Computed values

triclinic C10H2CuF12O4 (space group P-1, No. 2) by r²SCAN+D3(BJ)-ATM → cell volume per atom 11.7 A^3/atom [observed: volume = 12.02 Å³/atom (100 K, diffraction)]
trigonal Ti3S5Te (space group P31m, No. 157) by vdW-DF-cx → cell volume per atom 20.4 A^3/atom
La3Pd2O7 (space group I4/mmm) by PBEsol → cell volume per atom 13.5 A^3/atom
trigonal CuPtF6 (space group P-31c, No. 163) by PBEsol → cell volume per atom 12.0 A^3/atom [observed: CuPtF6 (P-1): volume = 12.28 Å³/atom (diffraction)]
InGa5P2Sb4 (space group P3m1), at 3 GPa by SG4 → cell volume per atom 25.1 A^3/atom
Au4SnGeSb2 (space group Imma), Imma order with 62% unlike pairs by PET-MAD-S 1.6 (machine-learned potential) (remark: doubtful: it relaxed to a cell whose proportions differ from the given one's by over 8%) → cell volume per atom 22.2 A^3/atom
cubic chromium trihydride (CrH3) (space group Pm-3m, No. 221) by PBEsol → cell volume per atom 5.0 A^3/atom
hexagonal YZnAl (space group P6_3/mmc, No. 194), biaxially strained by -1.2% in the (0001) plane by SevenNet-0 (machine-learned potential) → cell volume per atom 20.7 A^3/atom
Co2NiPd (space group P4/nmm) by LDA → cell volume per atom 11.2 A^3/atom
tetragonal CuGe4Se3Te2 (space group I4mm, No. 107), P = 4 GPa by optB88-vdW → cell volume per atom 22.9 A^3/atom
trigonal NaLiZnO2 (space group P3m1, No. 156), uniaxial strain ∥ [0001]: -3.6% by PBEsol → cell volume per atom 10.6 A^3/atom
triclinic Sb4Ta2O11 (space group P-1, No. 2), biaxially strained by +3% in the (001) plane by r2SCAN → cell volume per atom 15.3 A^3/atom